Computed values

r²SCAN gives Tl3LuI6 [C2, No. 5] a magnetic moment per atom of 0.00 μ_B/atom. r²SCAN+rVV10 predicts that RuSb2Te [P-1, No. 2] has a cell volume per atom of 25.1 Å^3/atom. HSE06 with spin-orbit coupling predicts that YTOS [I4/mmm, No. 139] has an E_g,dir − E_g (HSE06+SOC) of 0.00 eV and a decrease in the HSE06 bandgap on including SOC of 0.05 eV. r²SCAN predicts that lead metastannate [P-31c, No. 163] has a theoretical density of 7.12 g/cm³, a formation energy ΔE_cp relative to the most competing phases of 20 meV/atom and a cohesive energy per atom of 4.54 eV/atom. In experiments on PbSnO3 (phase not stated), the density is 8.1 g/cm³. GGA-PBE predicts that copper disulfide [Pa-3, No. 205] has a cell volume per atom of 16.4 Å^3/atom. In experiments on it, the volume is 16.17 Å³/atom (diffraction). r²SCAN gives gadolinium hexaboride [Pm-3m, No. 221] a site magnetic moment (max.) of 6.97 Bohr magnetons, a magnetization of 0.00 T, a modulus of the electron spin polarization P(E_F) of 0.0 % and a magnetic energy difference ΔE = E_other − E_FM (lowest-energy other order) of -15 meV per magnetic atom. In experiments on it, the ordered moment is 6.9 μB (for Gd, neutron diffraction). r²SCAN predicts that LiMnNiSi [F-43m] has a site magnetic moment (max.) of 3.64 Bohr magnetons, a magnetization of 1.00 T, a modulus of the electron spin polarization P(E_F) of 100 % and a magnetic energy difference ΔE = E_other − E_FM (lowest-energy other order) of 245 meV per magnetic atom. r²SCAN+rVV10 gives monoclinic lutetia a magnetic moment per atom of 0.00 μ_B/atom. r²SCAN+U gives CuMn2F6 [P21/c] a theoretical density of 4.26 g/cm³. r²SCAN+rVV10 predicts that Mn3VO3F3 [R3, No. 146] has a magnetic moment per atom of 0.30 μ_B/atom. r²SCAN gives NaLiCoN [Pmmm, No. 47] a formation energy from the elements of -0.24 eV/atom. r²SCAN+rVV10 gives Rb2PtI4 [P4/mmm] a formation energy from the elements of -1.03 eV/atom. GGA-PBE predicts that YRh3C [Pm-3m] has a magnetic moment per atom of 0.00 μ_B/atom. r²SCAN predicts that Ba3CrS5 [P63/mcm] has a theoretical density of 4.62 g/cm³, a cohesive energy per atom of 4.57 eV/atom and an electronic DOS g(E_F) of 0.07 per eV per atom. the learned potential PET-OMATPES, at its own relaxed structure and not DFT's predicts that NaMnSbF6 [P-1, No. 2] has a mean atomic volume of the MLFF-optimized structure of 16.02 Å^3/atom, a formation energy from a machine learning potential at its own optimized geometries of -2.747 eV/atom and an energy relative to competing phases from a machine-learning potential at its own optimized geometries of 45 meV/atom. HSE predicts that gallium phosphide has a cell volume per atom of 20.4 Å^3/atom. In the lab, it shows a volume of 20.24 Å³/atom (diffraction). r²SCAN gives lithium fluorosulfonate [C2/m, No. 12] a theoretical density of 2.26 g/cm³, a formation energy ΔE_cp relative to the most competing phases of -35 meV/atom and a cohesive energy per atom of 4.25 eV/atom. r²SCAN gives LuMn5Bi6 [P-31m, No. 162] a formation energy from the elements of -0.13 eV/atom. r²SCAN with independent particles and HSE06's gap, at long wavelengths gives boron trioxide [Fdd2, No. 43] (gap: HSE06, wavelength: 589, thickness: 500) a static refractive index in the independent-particle approximation of 1.55 and a zero-frequency birefringence at the independent-particle level of 0.139. When B2O3 (amorphous) is measured, the refractive index is 1.485 (at 589 nm). When B2O3 (hexagonal, P3121) is measured, the size of the birefringence is 0.033. HSEsol predicts that Tl3BrF2 [P2_1/m, No. 11] has a formation energy from the elements of -1.41 eV/atom. r²SCAN+U gives ZnFeSi2O6 [C2/c, No. 15] a magnetic moment per atom of 0.00 μ_B/atom. r²SCAN predicts that Mn2FeH6 [Fm-3m] has a cell volume per atom of 6.8 Å^3/atom. r²SCAN gives CuScO3 [R-3, No. 148] a calculated electronic band gap of 1.06 eV. r²SCAN+rVV10 predicts that LiAs2O3Cl [P6mm, No. 183] has a cell volume per atom of 16.0 Å^3/atom.